We ran HSE06 on a Hf-for-Zr substitution in Zr$_2$V$_3$Cr in R$\bar{3}$m, No. 166 (1 in 8) and found that its density of electronic states g(E) within roughly 0.4 eV on either side of the Fermi level is 0.793 states/eV per atom. When a neutral Hf vacancy defect in Ba$_2$SrHf$_2$O$_7$ in I4/mmm, No. 139 (24-atom cell) is calculated with PBEsol, the net magnetic moment of the simulation cell (spin only) is 4 μB and the maximum local spin moment is 0.709 μB. When a Zn-for-Pd substitution (11-fold site) in Ca$_2$Pd$_6$Ga in C2/m, No. 12 (1 in 24) is calculated with HSE06, the ΔE$_{sub}$ is -0.08 eV. Experiment gives MoFe2B4 (Immm) a volume of 8.47 Å³/atom (diffraction). When MoFe$_2$B$_4$ in Immm, No. 71 is calculated with PET-OMat-S (machine-learned potential), the volume per atom is 8.3 Å3/atom. When undoped CdSnO3 (ilmenite, R-3) is measured, the band gap is 3.07 eV. When a Zn-for-Cd substitution in ilmenite cadmium metastannate in R$\bar{3}$, No. 148 (1 in 8) is calculated with PBEsol+U, the theoretical widest gap in the density of states around E$_F$ is 1.035 eV and the theoretical gap between the highest occupied and lowest unoccupied levels is 1.035 eV. We ran SOGGA11 on PbSnSSe in Pm, No. 6 and found that its theoretical widest gap in the density of states around E$_F$ is 0.509 eV and its theoretical gap between the highest occupied and lowest unoccupied levels is 0.509 eV. We ran r2SCAN on VMo3 in Immm and found that its formation energy from the elements is -0.11 eV atom⁻¹. We ran HSE06 on neutral interstitial Au in Pd$_{11}$Au$_4$In$_9$ in Cmmm, No. 65 (48-atom cell) and found that its density of electronic states g(E) within roughly 0.4 eV on either side of the Fermi level is 0.273 states/eV per atom. We ran HSE06 on the (11$\bar{2}$0) face of ordered Hg$_{0.2}$Zn$_{0.8}$Se$_{0.2}$Te$_{0.8}$ in R3m, No. 160 (8.6 Å film) and found that its average nearest-neighbour interatomic distance is 2.576 Å, its slab thickness between the outermost nuclei is 7.563 Å and its minimum atomic pair distance r$_{min}$ is 2.401 Å. We ran r²SCAN+rVV10 on the (100) surface of CrRu2 in Pnma (7.7 Å film) (remark: doubtful: it includes the strain energy of another functional's geometry) and found that its surface energy σ is 3.48 J m-2. When a F-for-N substitution in delta-tungsten mononitride in P$\bar{6}$m2, No. 187 (25% F) is calculated with r2SCAN, the density of electronic states g(E) within roughly 0.4 eV on either side of the Fermi level is 0.413 states/eV per atom. We ran HSE06+D3(BJ) on a neutral W vacancy defect (5-fold site) in ordered TaWS$_{3.5}$Te$_{0.5}$ in P1, No. 1 (24-atom cell) and found that its density of electronic states g(E) within roughly 0.4 eV on either side of the Fermi level is 0.241 states/eV per atom. When a neutral H vacancy (1-fold site) in K2AlH5 in P4/mmm (32-atom cell) is calculated with r2SCAN, the net magnetic moment of the simulation cell (spin only) is 1 μB and the maximum local spin moment is 0.036 μB. When a neutral S vacancy defect (site 1 of 2) in Zr$_6$B$_2$CS$_3$ in P$\bar{1}$, No. 2 (36-atom cell) is calculated with HSE06, the density of electronic states g(E) within roughly 0.4 eV on either side of the Fermi level is 0.262 states/eV per atom. When ordered FeNi$_5$As$_{0.5}$P$_{0.5}$ in I4/mmm, No. 139 is calculated with r2SCAN, the density of electronic states g(E) within roughly 0.4 eV on either side of the Fermi level is 0.492 states/eV per atom, the DOS spin polarization near E$_F$ is -31.01 % and the maximum local spin moment is 3.354 μB. When the (100) face of BaPb$_2$F$_5$I in P4/nmm, No. 129 (12.0 Å film) is calculated with HISS, the theoretical energy gap is 4.19 eV.